| Crystal | Space group | Case | experiment | Functional | V/N [Å³ per atom] |
|---|---|---|---|---|---|
| InGaAlP3 | P3m1 | -1% biaxial strain in the (0001) plane | - | r²SCAN | 21.8 |
| ordered In0.5Ga0.5P | P3m1 | under biaxial strain of -1.5% in the (0001) plane | - | PBEsol | 22.2 |
| 2H-CuYO2 | - | at 12 gigapascals | - | PBE | 14.3 |
| h-BN | - | - | volume = 9.04 Å³/atom (diffraction) | LDA | 8.6 |
| Mg2MoAs2F | P-6m2 | - | - | PBEsol | 18.4 |
| rock-salt AgCl | Fm-3m | at 1 GPa | AgCl (Fm-3m) at ambient pressure: volume = 21.33 Å³/atom (diffraction) | r²SCAN+D3(BJ) | 20.5 |
| Co3NiSi8 | C2/m | - | - | PBEsol | 12.6 |
| ordered SnS1.25Se0.75 | Pm | Pm ordering, 50% unlike pairs | - | MACE-MPA-0+D3(BJ) (machine-learned potential) | 23.4 |
| Zn2STe | P3m1 | at 1.5 GPa | - | PET-MAD-S 1.6 (machine-learned potential) | 23.4 |
| L12 Co3Nb | - | - | - | PBEsol | 11.5 |
| ScKPBr | R3m | - | - | MACE-MPA-0 (machine-learned potential) | 27.5 |
| Sn2Hf4CN | P-3m1 | - | - | PBEsol | 16.6 |
| Sr2TiMnO6 | P4/mmm | P4/mmm order with 67% unlike pairs | - | MACE-MPA-0 (machine-learned potential) | 11.9 |
| NbPBr | P-6m2 | - | - | LDA | 19.0 |
| Al6CoIr5 | Cmmm | uniaxial strain ∥ [100]: +1% | - | PBE | 13.5 |
| BiLiO3 | R-3c | - | - | WC | 12.5 |
| Ti2SiGe | P21/m | - | - | PBEsol | 15.0 |
| Sc2YN3 | C2/m | - | - | PBE | 12.6 |
| ZrSi3O8 | Fmm2 | - | - | r²SCAN | 20.5 |
| WTa3Hf2C6 | Cm | under biaxial strain of -1% in the (001) plane | - | PBE | 11.3 |
| ordered Sc0.5In0.375Ga0.125N | Pm | - | - | r²SCAN | 11.7 |
| MoTaN2 | P-3m1 | under biaxial strain of -1.6% in the (10-10) plane | - | PBE | 10.3 |
| Ni2AuSbO4 | P2/m | - | - | MACE-MPA-0 (machine-learned potential) | 14.3 |
| NiAs-type BiPt | - | - | volume = 22.13 Å³/atom (diffraction) | PBEsol | 22.6 |